Simulation summary

r2SCANh predicts that La2 S5 Zr1 (space group #62) has a calculated least direct gap of 1.96 eV. Experimentally, Bi1 I1 Se1 (Pnma) has a smallest direct gap of 1.39 eV (film, room-temperature photoluminescence peak). G0W0@HSE06 predicts that Bi1 I1 Se1 (space group #62) (on the r2SCAN+rVV10 structure) has a calculated least direct gap of 2.48 eV. When CuGeO3 (dehydrated dioptase type, R-3) is measured, the band gap is 3.47 eV (powder, 300 K, UV-VIS reflectance). PBE0 gives orthorhombic CuGeO3 a calculated least direct gap of 4.92 eV. PBE+D3 gives α-MnMoO4 (remark: D3 may have made this false) a calculated least direct gap of 1.20 eV. G0W0@r2SCAN predicts that ZrSe3 (space group P21/m) (on the r2SCAN+rVV10 structure) has a calculated least direct gap of 1.61 eV. B3LYP predicts that Cs2 In2 O16 Te6 (space group #2) has a calculated least direct gap of 4.77 eV. Experimentally, Ag1 Te1 (Pnma) has a band gap of 0.73 eV (orthorhombic). B3LYP gives Ag1 Te1 (space group #62) (on the r2SCAN+rVV10 structure) a calculated least direct gap of 1.21 eV. G0W0@PBE gives Na2 O12 Se4 Zn3 (space group #15) (on the r2SCAN structure) a calculated least direct gap of 6.14 eV.